First-principles data

Task: estimate the PET-OMat-S (machine-learned potential) result for NiCuAl (I4mm).
Answer: volume 12.1 Å³/atom

Q: What does DFT-PBEsol give for InAl3As4 (Amm2)?
A: The formation energy is -0.36 eV/atom.

Task: estimate the PBE+U result for Sr4Fe6O13 (Fmm2).
Answer: volume 18.4 Å³/atom
In experiments on Sr4Fe6O13 (Iba2), the volume is 12.73 Å³/atom (diffraction).

Q: What does PBE+U give for AgFeNbO4 (P4122)?
A: The formation energy is -1.97 eV/atom.

Task: estimate the r²SCAN+rVV10 result for NbPtSe2Te2 (P2/m, no. 10).
Answer: density of states within about 0.2 eV of the Fermi level 0.601 states/eV per atom

Q: What does DFT-PBEsol give for rock-salt lithium iodide (under 1 GPa)?
A: The static dielectric constant is 12.0.
Experiment gives LiI (Fm-3m) at ambient pressure a static permittivity of 16.85.

Q: What does DFT-PBE give for Ta2V3Mo3 (Pmm2, no. 25)?
A: The lattice constant a is 3.143 Å, the lattice constant b is 4.503 Å, the lattice constant c is 8.782 Å, the density is 10.72 g/cm³ and the mean distance to the nearest neighbour is 2.655 Å.

Q: What does DFT-PBE give for a sheet of In5GaTe4Se2?
A: The calculated smallest direct gap is 1.703 eV.

Q: What does revTPSS give for CuGaS2 (R-3m) (-1.5% biaxial strain in the (0001) plane)?
A: The density of states within about 0.2 eV of the Fermi level is 0.333 states/eV per atom and the mean Fermi velocity is 3.987 10⁵ m/s.

Q: What does MACE-MPA-0 (machine-learned potential) give for RuMoSi4 (Cmme, no. 67)?
A: The formation energy is -0.42 eV/atom.

Task: estimate the PET-MAD-S 1.6 (machine-learned potential) result for a sheet of TiSnS4 (+2.4% in-plane biaxial strain).
Answer: energy relative to the unstrained cell 11.69 meV/atom and mean in-plane stress, positive in tension 2.046 N/m

Q: What does DFT-r2SCAN give for HfNi2Si2 (I4/mmm, no. 139)?
A: The density of states within about 0.2 eV of the Fermi level is 0.492 states/eV per atom.

Task: estimate the DFT-PBE result for Ba2TiSnO6 (P4/mmm, no. 123).
Answer: volume 13.8 Å³/atom

Task: estimate the revPBE result for a sheet of MoS2 (molybdenum disulfide).
Answer: density of states within about 0.2 eV of the Fermi level 0.410 states/eV per atom

Task: estimate the SCAN result for a sheet of PbSnI4.
Answer: calculated smallest direct gap 2.778 eV

Q: What does PET-OMAD-S (machine-learned potential) give for HgBiAlTe4 (I-4, no. 82)?
A: The elastic constant C44 is 3.47 GPa.

Task: estimate the PW91 result for BaCaTi2O6 (P4/mmm, no. 123) (+2% axial strain along [001] at fixed cross-section) (remark: doubtful).
Answer: hole mass (harmonic mean over directions) 1.183 m_e

Task: estimate the DFT-PBEsol result for ScAlN2 (P4/mmm) (-2% uniaxial strain along [100]).
Answer: calculated smallest direct gap 0.468 eV

Task: estimate the DFT-PBE result for SrAg4PbO4 (C2, no. 5).
Answer: volume 19.1 Å³/atom

Q: What does DFT-r2SCAN give for SrZrC4 (C2/m, no. 12) (remark: doubtful: it includes the strain energy of another functional's geometry)?
A: The formation energy is -0.18 eV/atom.

Q: What does DFT-PBEsol give for Ga3AsSb2 (Imm2, no. 44) (ε_[010] = +1%, uniaxial)?
A: The energy relative to the unstrained cell is 0.702 meV/atom and the uniaxial stress, positive in tension is 0.866 GPa.

Q: What does rigid-ion Morse (force field) give for MgZnO2 (Pmc21) (-0.8% uniaxial strain along [100])?
A: The volume is 11.8 Å³/atom.

Q: What does DFT-PBE give for Cu2InScO4 (P-3m1) (on the lattice of Cu2InAlO4)?
A: The mean distance to the nearest neighbour is 1.889 Å and the mean distance from the Sc site to its 6 nearest neighbours is 2.077 Å.

Task: estimate the revPBE result for pseudobrookite-type magnesium dititanate (remark: doubtful: it includes the strain energy of another functional's geometry).
Answer: formation energy -2.83 eV/atom
In experiments on it, the formation enthalpy is -2509 kJ/mol (298 K, NIST-JANAF thermochemical tables).

Q: What does DFT-PBE give for B-phase vanadium dioxide (+2% biaxial strain parallel to (100))?
A: The lattice constant a is 11.72 Å, the lattice constant b is 3.788 Å, the lattice constant c is 6.561 Å, the density is 3.955 g/cm³, the mean distance to the nearest neighbour is 1.825 Å and the shortest distance from O to its first shell of neighbours is 1.690 Å.
Experimentally, VO2 (C2/m) has a = 12.093, b = 3.702, c = 6.433 Å (on the paper's own axes). Experimentally, unstrained VO2 (VO2(B), C2/m) has a density of 4.05 g/cm³.

Q: What does PET-OMAD-S (machine-learned potential) give for Ta2Al3C4 (P6_3/mmc, no. 194)?
A: The elastic constant C44 is 169.4 GPa, the Poisson's ratio (Hill average) is 0.223, the longitudinal speed of sound in a polycrystal is 7.048 km/s, the transverse speed of sound in a polycrystal is 4.211 km/s and the elastic Debye temperature is 623.4 K.

Q: What does SCAN give for MoGeSi (I4mm, no. 107) (+2.4% biaxial strain parallel to (001)) (remark: doubtful)?
A: The density of states within about 0.2 eV of the Fermi level is 0.069 states/eV per atom.

Task: estimate the revPBE result for Nb6HgSn (Pm-3, no. 200) (remark: doubtful: the k-mesh, or the interpolation on it, may be too coarse).
Answer: density of states within about 0.2 eV of the Fermi level 1.543 states/eV per atom

Q: What does DFT-PBEsol give for CoSn (Pm-3m, no. 221)?
A: The formation energy is 0.08 eV/atom.
Experiment gives CoSn (P6/mmm) a formation enthalpy of -7 kcal/mol, or -0.152 eV/atom (298 K).

Task: estimate the DFT-PBEsol result for Pb2SSe (R-3m, no. 166).
Answer: volume 27.0 Å³/atom

Task: estimate the DFT (LDA) result for MgPdF4 (Cmmm, no. 65) (+2% biaxial strain parallel to (010)).
Answer: density of states within about 0.2 eV of the Fermi level 0.884 states/eV per atom

Q: What does DFT-PBEsol give for InScO3 (R3c, no. 161)?
A: The volume is 12.2 Å³/atom.